Computed values

Compound  Symmetry  Case  Theory  Remark  Result  observed
orthorhombic Ag₃Al  Pmm2, No. 25  on the lattice of Ag3In  MS-B86bl  doubtful: the k-mesh, or the interpolation on it, may be too coarse  density of electronic states g(E) within roughly 0.2 eV on either side of the Fermi level 0.299 states/eV per atom  -
ScTe  P63/mmc  +1.6% biaxial strain in the (0001) plane, other dimensions held  hybrid DFT (HSE06)  -  density of electronic states g(E) within roughly 0.2 eV on either side of the Fermi level 0.447 states/eV per atom; strain energy per atom 5.739 meV atom⁻¹; mean biaxial stress (tension positive) 2.216 GPa  -
Ti3Pt2Au  P4/mmm  on the lattice of Sc3Pt2Au  PBEsol+SOC  -  density of electronic states g(E) within roughly 0.2 eV on either side of the Fermi level 1.477 states/eV per atom; highest spin moment of any atom 0.655 Bohr magnetons; maximum absolute m_orb over all atomic sites 0.029 Bohr magnetons  -
orthorhombic Cu₂CdVS₂Se₂  Fmm2, No. 42  -  MS-PBEl  -  density of electronic states g(E) within roughly 0.2 eV on either side of the Fermi level 0.354 states/eV per atom; degree of spin polarisation around E_F 95.56 %; highest spin moment of any atom 1.446 Bohr magnetons  -
tetragonal TiRhCu₂  P4/mmm, No. 123  -  SG4  -  density of electronic states g(E) within roughly 0.2 eV on either side of the Fermi level 0.966 states/eV per atom; Fermi-surface average of v_F 2.292 10⁵ m/s  -
trigonal HfMoInN  P-3m1, No. 164  -  r²SCAN+D3(BJ)-ATM  -  density of electronic states g(E) within roughly 0.2 eV on either side of the Fermi level 0.642 states/eV per atom  -
face-centered tetragonal indium metal  -  -  vdW-DF-C09  -  density of electronic states g(E) within roughly 0.2 eV on either side of the Fermi level 0.419 states/eV per atom; Fermi-surface average of v_F 15.76 10⁵ m/s; orientationally averaged unscreened plasma frequency 10.32 eV; basal-plane Drude plasma energy ħω_p 10.34 eV; free-carrier plasma energy in the c direction 10.29 eV; orientation-averaged ρλ product 7.465 10⁻¹⁶ Ω m²  plasma energy 10.9 eV (unrestricted Drude plus two-Lorentz fit)
rhombohedral V₃Mo₃Ni₂  R32, No. 155  -  DFT (r2SCAN)  -  density of electronic states g(E) within roughly 0.2 eV on either side of the Fermi level 1.058 states/eV per atom; degree of spin polarisation around E_F 12.26 %; highest spin moment of any atom 0.566 Bohr magnetons  -